Crystal  Space group  Case  measured  Method  Remark  Result
ordered WS0.25Se1.75  P3m1  -3% uniaxial deformation along [11-20], cell otherwise fixed  -  LDA  doubtful  conduction-band effective mass 0.44 m0
Hf3Pt  P6_3/mmc  at a pressure of 10 GPa  -  PBE  -  calculated band-gap energy 0.00 eV
Ge2Si3  R3m  +3.6% shear strain between [11-20] and [0001]  -  PBE  -  average distance from each atom to its closest neighbor 2.394 angstrom; minimum first-shell distance around Ge 2.404 angstrom; maximum first-shell Ge–neighbour separation r_max 2.429 angstrom
BiScO3  R3c  at a pressure of 5 GPa  -  PBEsol  -  bulk modulus 141 GPa
B2 CoFe  Pm-3m  -  saturation moment per atom = 2.42 μB (magnetization)  LDA  -  magnetization M 2.12 Bohr magnetons per atom
t-ZrO2  -  under uniaxial strain of -1.5% in the [001] direction  unstrained ZrO2 (tetragonal, P42/nmc): band gap = 5.8 eV  GW (G0W0@PBE)  -  calculated band-gap energy 5.36 eV
wurtzite CdS  P6_3mc  under uniaxial strain of +1% in the [11-20] direction  CdS (F-43m): highest zone-centre phonon = 246 cm⁻¹ (film, 4.1 nm, 100 K, in situ resonant Raman)  PBEsol  without LO-TO splitting  maximum zone-center phonon frequency (no LO-TO splitting) 297 cm-1
LiPdGa2  Fm-3m  biaxial ε_∥ = +1.6%, (001) plane  -  PBE  -  N(E) within ~0.2 eV of E_F 0.241 states/eV per atom; ⟨v_F⟩ 10.22 10⁵ m/s
3R-TaS2  R3m  -  -  LDA  -  N(E) within ~0.2 eV of E_F 0.760 states/eV per atom; ⟨v_F⟩ 2.799 10⁵ m/s
MnFeCoNi  Pmm2  +1.6% biaxial strain in the (001) plane  -  LDA  doubtful  calculated band-gap energy 0.00 eV
RuSi  P6_3/mmc  -  -  r²SCAN  -  N(E) within ~0.2 eV of E_F 0.490 states/eV per atom; ⟨v_F⟩ 2.442 10⁵ m/s
TaSiC2  P3m1  -  -  PET-OMat-S (machine-learned potential)  -  VRH shear modulus G 66.48 GPa; modulus of elasticity (Hill average) 179.0 GPa; C11 331.4 GPa; C12 108.8 GPa; C13 120.9 GPa; C33 391.2 GPa
Hf2Ta3CrC6  Cm  -  -  MACE-MPA-0 (machine-learned potential)  without LO-TO splitting  maximum zone-center phonon frequency (no LO-TO splitting) 747 cm-1
tetragonal CsO2  I4/mmm  -  volume = 24.55 Å³/atom (diffraction)  PBEsol  -  cell volume per atom 22.3 Å^3/atom
ordered SnS0.75Se1.25  Cm  biaxially strained by -4.5% in the (010) plane, cell otherwise fixed  -  LDA  -  calculated band-gap energy 0.00 eV
Cu2CoSnSe4  Fmm2  strained +2.25% in shear between [100] and [010]  -  WC  -  magnetization M 0.00 Bohr magnetons per atom
Ti2Cd  I4/mmm  at 1.5 GPa  Ti2Cd (I4/mmm) at ambient pressure: volume = 18.36 Å³/atom (diffraction)  PBE  -  cell volume per atom 18.2 Å^3/atom
InVN2Cl2  Cm  biaxially strained by -3% in the (100) plane, cell otherwise fixed  -  LDA  -  calculated band-gap energy 1.09 eV
Zn3As2  Ia-3  biaxial ε_∥ = +1%, (001) plane  unstrained Zn3As2 (Pn-3m): volume = 19.61 Å³/atom (diffraction)  PBE  -  cell volume per atom 21.4 Å^3/atom
BeBrCl  Ima2  under uniaxial strain of -2% in the [001] direction  -  GLLB-SC  -  calculated band-gap energy 9.39 eV
berlinite-type GaPO4  -  biaxial ε_∥ = +1.2%, (0001) plane  unstrained GaPO4 (P3121): band gap = 7.1 eV  HSE06@PBE  -  calculated band-gap energy 6.25 eV
RuMo4  I4/mmm  -  -  SevenNet-0 (machine-learned potential)  doubtful: it relaxed to a cell whose proportions differ from the given one's by over 8%  cell volume per atom 15.7 Å^3/atom
OsCoNiSi6  P3m1  -  -  MACE-MPA-0 (machine-learned potential)  -  VRH shear modulus G 31.30 GPa; modulus of elasticity (Hill average) 88.49 GPa; C11 210.5 GPa; C12 146.2 GPa; C13 142.1 GPa; C33 259.7 GPa
CuInC2O6  R-3  biaxial ε_∥ = +0.75%, (0001) plane  -  SevenNet-l3i5 (machine-learned potential)  -  E(ε) − E(0) 0.742 meV atom⁻¹; half-trace of the in-plane stress tensor (compression negative) 1.471 GPa